First-principles data

[HSE06] Cu2ZnSiSe2Te2 (space group Fmm2): E_form = -0.41 eV atom⁻¹
[PBEsol] SrPdAlSi2 (space group I-4m2): elastic stiffness c33 = 190.3 GPa, elastic stiffness c44 = 66.39 GPa, Drude plasma energy ħω_p averaged over directions = 4.323 eV, in-plane Drude plasma frequency = 4.661 eV, Drude plasma energy ħω_p along the c axis = 3.553 eV, mean ρ0 × λ over crystal directions = 20.37 10⁻¹⁶ Ω m²
[PBEsol] LaYNb2O8 (space group I-4) (remark: doubtful: the cell is unstable against strain in DFT): elastic stiffness c11 = 215.9 GPa, elastic stiffness c12 = 128.8 GPa, elastic stiffness c13 = 71.80 GPa, elastic stiffness c33 = 181.0 GPa, elastic stiffness c44 = 32.26 GPa
[r²SCAN+SOC] Hf8Rh2AgAu (space group I4/mmm), -2% biaxial strain in the (110) plane: DOS near EF (about ±0.4 eV) = 0.567 states/eV per atom
[HSE06] Be3Mg2CdSe6 (space group C2) (remark: doubtful: it includes the strain energy of another functional's geometry): E_mix (ref. BeMgSe2 and BeCdSe2, both P-4m2) = -0.690 meV atom⁻¹
[LDA] In2S3 (space group R-3m): E_form = -0.69 eV atom⁻¹; vs lab value: In2S3 (I41/amd): formation enthalpy = -360 kJ/mol (298 K, thermochemical tables)
[AM05] NaLi2BiI6 (space group R3): orientationally averaged effective hole mass (harmonic average) = 1.405 mₑ
[LDA] L10 VPt: DOS near EF (about ±0.2 eV) = 0.669 states/eV per atom, avg. Fermi velocity vF = 4.759 10⁵ m/s
[LAK] MgSiO3 (space group C2/m): computed band gap = 5.75 eV; vs lab value: MgSiO3 (enstatite, Pbca): band gap = 8.8 eV (300 K, normal-incidence specular reflectance)
[MS2] TiAuGa (space group F-43m): E_form = -0.45 eV atom⁻¹
[HSE06] SrAuCuGe2 (space group I-4m2), +2.25% biaxial strain in the (001) plane: computed band gap = 0.00 eV
[PBEsol] Li2In2S3Se (space group C2): frequency of the lowest Γ-point optical mode (negative values denote imaginary frequencies) = 74.24 cm-1, average ε∞ = 5.383, n_avg (long-wavelength limit, mean over directions) = 2.320
[PBEsol] MgRuGa (space group Pmmm) (remark: without LO-TO splitting): highest Γ-point phonon frequency = 319 cm-1
[PBEsol] Mn3Ga2Al (space group Cmmm), +4.5% shear strain between [010] and [001] (remark: without LO-TO splitting): highest Γ-point phonon frequency = 347 cm-1
[r²SCAN] Ag2ZnCl4 (space group I-42m): electron band mass = 0.39 mₑ
[AFQMC] ZnTe (space group F-43m): cohesion energy = 2.465 eV atom⁻¹; vs lab value: cohesive energy = 2.25 eV per atom (298 K)